## In3Ga2AlSb6 [P-4m2]
HISS results
calculated minimum direct energy gap: 0.919 eV

## Sc2GaAlN4 [C2/m]
DFT-HSE06 results
calculated minimum direct energy gap: 2.804 eV

## AgSb3O6 [P2/m], in the AgBi3O6 lattice
DFT-HSE06 results
remark: doubtful
calculated minimum direct energy gap: 0.685 eV

## LiFe2IO6 [R3]
DFT-HSE06 results
calculated minimum direct energy gap: 3.140 eV
maximum site-projected spin moment: 4.080 μB

## zinc-blende GaN [F-43m], ε_biax = +2.4% in the (110) plane
r2SCAN+D4 results
calculated minimum direct energy gap: 1.835 eV
experiment: unstrained GaN (β, F-43m): band gap = 3.23 eV (300 K, direct)

## ZnSnF6 [R-3]
DD-r2SCANH results
calculated minimum direct energy gap: 9.667 eV

## LiAgAl2Se4 [I-42m]
DFT-HSE06 results
calculated minimum direct energy gap: 2.603 eV

## TeAsI [P3m1]
DD-RSH-CAM results
calculated minimum direct energy gap: 1.463 eV

## cubic BN, strained +0.75% in shear between [110] and [001]
DFT-r2SCAN results
calculated minimum direct energy gap: 9.460 eV
experiment: BN (hexagonal (layered), P63/mmc): smallest direct gap = 6.42 eV (film, 300 K, photocurrent excitation spectroscopy)

## GaB2NAs2 [P3m1]
B3LYP results
calculated minimum direct energy gap: 1.303 eV

## Zn2HgSTe2 [Imm2], on the lattice of Cd2HgSTe2
evGW0@r2SCAN results
calculated minimum direct energy gap: 0.820 eV

## Na2PdH6 [Fm-3m], uniaxial [001] strain of +3%, laterally clamped
DFT-HSE06 results
calculated minimum direct energy gap: 4.642 eV